DFT results

DFT (PBEsol) run on (110) ordered Ga₀.₇Al₀.₃ surface [No. 12], 15.3 Å thick finished: work function = 4.3 eV
DFT (r2SCAN) run on Zn₃Ta₂O₈ (zinc tantalum oxide) [No. 15], gallium incorporated on the zinc sublattice (Ga_Zn) (site 2 of 2), substitution level 1/6 finished: lattice constant a = 8.850 Å, lattice constant b = 8.434 Å, lattice constant c = 9.531 Å, mean distance from the doped site to its 4 nearest neighbours = 1.890 Å, change in volume per atom = 0.419 %
hybrid DFT (HSE06) run on RbNa2H3 [Immm], (100) surface, 7.6 Å film finished: computed smallest direct gap = 3.604 eV
r²SCAN+SOC run on CaScCuS₂Te [No. 63], neutral copper self-interstitial (Cuᵢ), 36 atoms per supercell, pure elements as reference (remark: doubtful: it includes the strain energy of another functional's geometry) finished: formation energy = 1.3 eV
DFT (PBEsol) run on Y-Sc-Ga compound Y₂ScGa₉ [No. 123], terbium incorporated on the yttrium sublattice (Tb_Y), substitution level 1/4 finished: density of states within about 0.4 eV of the Fermi level = 0.560 states/eV per atom, spin polarisation near the Fermi level = -33.57 %, net spin moment of the cell = 5.737 μB, largest spin moment on one atom = 5.894 μB
DFT (r2SCAN) run on La₃Ni₂N₃P₂ [No. 139] finished: lattice constant a = 3.803 Å, lattice constant c = 21.40 Å, density = 6.845 g/cm³, mean distance to the nearest neighbour = 2.171 Å, shortest distance between two atoms = 1.710 Å
DFT (PBEsol) run on FeCr2S4 [C2/m] finished: lattice constant a = 11.43 Å, lattice constant b = 3.101 Å, lattice constant c = 5.627 Å, density = 5.299 g/cm³, mean distance to the nearest neighbour = 2.229 Å, β of the conventional cell = 115.2 °; vs experimental value: a = 12.84, b = 3.44, c = 5.94 Å (X-ray diffraction, on the paper's own axes), density = 4.19 g/cm³ (Cr3S4 type)
PET-OMat-S (machine-learned potential) run on Sc₈C₅ (scandium carbide) [No. 12], neutral vacant carbon site (Va_C) (site 2 of 3), 26-atom cell, Sc-rich growth conditions finished: formation energy = 0.1 eV
DFT (r2SCAN) run on Sr3ZnIn [Cmcm], (001) surface, 11.3 Å film finished: mean distance to the nearest neighbour = 3.310 Å, distance between the film's outermost nuclei = 8.701 Å, shortest distance between two atoms = 3.207 Å
DFT (LDA) run on Au-Cu compound AuCu₄ [No. 87], (110) surface plane, 4.1 Å thick finished: density of states within about 0.2 eV of the Fermi level = 0.267 states/eV per atom
WC run on Ag₂In₂GeO₆ [No. 12], nitrogen incorporated on the oxygen sublattice (N_O) (4-fold site), substitution level 1/18 (remark: doubtful: it includes the strain energy of another functional's geometry) finished: substitution energy = 3.7 eV
OFR2 run on Co2PtSi2, (100) film, about 13 Å thick (on the ordered crystal's own axes), with Ir for the outermost Co finished: density of states within about 0.2 eV of the Fermi level = 0.641 states/eV per atom
DFT (PBEsol) run on ScPt3Al2 [P63/mmc], neutral Sc vacancy, 48-atom cell finished: density of states within about 0.4 eV of the Fermi level = 0.318 states/eV per atom
DFT (r2SCAN) run on Hf-Mn-Rh compound Hf₄MnRh₃ [No. 123] (remark: without LO-TO splitting) finished: highest zone-center phonon frequency = 234 cm-1
HISS run on WPd6Zn [P4/mmm] finished: density of states within about 0.4 eV of the Fermi level = 0.231 states/eV per atom
PET-OMat-S (machine-learned potential) run on Sr₃MgP (strontium magnesium phosphide) [No. 221], neutral vacant magnesium site (Va_Mg), 40 atoms per supercell, pure elements as reference finished: formation energy = 0.1 eV